DFT results

When a 2D form of O₆SSr₃ is calculated with LDA, the electron affinity is 2.03 eV.

We ran PBEsol on N₃NbV₂ in P-3m1 and found that its density is 7.170 g/cm³, its mean distance to the nearest neighbour is 2.071 Å, its lattice constant a is 2.950 Å, its lattice constant c is 7.276 Å and its mean distance from the V site to its 6 nearest neighbours is 2.051 Å.

When zinc-blende ZnS in F-43m (-0.8% uniaxial strain along [110]) is calculated with PBE, the density is 4.008 g/cm³, the mean distance to the nearest neighbour is 2.356 Å, the shortest distance from Zn to its first shell of neighbours is 2.356 Å, the longest distance from Zn to its first shell of neighbours is 2.360 Å and the mean transverse strain is 0.232 %. When unstrained ZnS (β, F-43m) is measured, the density is 4.09 g/cm³ (300 K).

We ran PBEsol on Ag3SiP7 in P21/m and found that its computed band gap is 0.27 eV.

We ran PBE0 on GaP in F-43m (lattice fixed to that of GaAs) and found that its computed smallest direct gap is 1.923 eV. As measured, unstrained GaP (F-43m) has a smallest direct gap of 2.89 eV.

We ran MACE-MPA-0 (machine-learned potential) on B₃COs₂ in Pmn2₁ and found that its volume is 8.9 Å³ per atom.

When NbMoRu2 in P4/mmm (+1.5% biaxial strain in the (100) plane, other dimensions held) is calculated with PBEsol (remark: without LO-TO splitting), the highest zone-center phonon frequency is 193 cm⁻¹.

We ran PBEsol on Cl₃Sb in P6₃ and found that its density is 3.202 g/cm³, its mean distance to the nearest neighbour is 2.409 Å, its lattice constant c is 5.637 Å and its mean distance from the Cl site to its 2 nearest neighbours is 2.774 Å. As measured, Cl3Sb (Pnma) has a density of 3.14 g/cm³ (288 to 298 K).

When L12 Au₃Ni (ε_[110] = +1.5%, uniaxial) is calculated with PBEsol, the computed band gap is 0.00 eV.

When NbO₁₀P₂Ta in Pm is calculated with PBEsol+U (remark: doubtful), the mean electron effective mass is 8.24 electron masses.

We ran r2SCAN on In₂O in Pn-3m and found that its density of states within about 0.2 eV of the Fermi level is 0.412 states/eV per atom, its elastic constant C11 is 86.70 GPa, its elastic constant C12 is 49.48 GPa and its elastic constant C44 is -6.13 GPa.

When AsNiPt in P4/nmm is calculated with PBEsol, the density of states within about 0.2 eV of the Fermi level is 0.718 states/eV per atom.

When GePSe₃ in C2/m is calculated with WC, the hole mass (harmonic mean over directions) is 0.421 m_e.

When MoTa₂ in P-3m1 is calculated with PBEsol, the density is 15.08 g/cm³, the mean distance to the nearest neighbour is 2.756 Å, the lattice constant a is 4.520 Å, the lattice constant c is 2.848 Å and the mean distance from the Ta site to its 8 nearest neighbours is 2.804 Å.

We ran PET-OMAD-S (machine-learned potential) on ZrW2N3 in P-3m1 and found that its bulk modulus is 338 GPa.

When B₂Cr in P6/mmm (lattice fixed to that of MoB₂) is calculated with BLYP, the net magnetic moment is 0.67 μB per atom.

We ran rigid-ion Morse (force field) on Li₈O₆Sn in P6₃cm and found that its elastic constant C44 is 25.76 GPa, its Poisson's ratio (Hill average) is 0.403, its longitudinal speed of sound in a polycrystal is 6.635 km/s, its transverse speed of sound in a polycrystal is 2.673 km/s and its elastic Debye temperature is 416.9 K.

We ran LDA on GaInO₆Sc₂ in R3 (ε_[1-100] = +1.5%, uniaxial) (remark: doubtful) and found that its hole mass (harmonic mean over directions) is 1.878 m_e.

When C₂NbTa in P3m1 (lattice fixed to that of TaNbN₂) is calculated with LAK, the density of states within about 0.4 eV of the Fermi level is 0.435 states/eV per atom.

We ran RPBE on GeZr in Cmcm and found that its density of states within about 0.4 eV of the Fermi level is 0.408 states/eV per atom.

When AlCu₂InO₄ in P-3m1 (ε_[1-100] = +1.2%, uniaxial) is calculated with MACE-MPA-0+D3(BJ) (machine-learned potential), the energy relative to the unstrained cell is 0.709 meV/atom and the uniaxial stress, positive in tension is 1.574 GPa.

When Ba₂MnSb₄V in I-4m2 (+3% biaxial strain in (001), no Poisson relaxation) is calculated with PBEsol (remark: not the ground state), the net magnetic moment is 0.62 μB per atom.

We ran LDA on H₄KN₂Rb in Pm (ε_[100] = +0.75%, uniaxial) (remark: doubtful) and found that its hole mass (harmonic mean over directions) is 1.438 m_e.

We ran PBE on AsNi in F-43m and found that its volume is 18.6 Å³ per atom. When AsNi (P63/mmc) is measured, the volume is 14.07 Å³/atom (diffraction).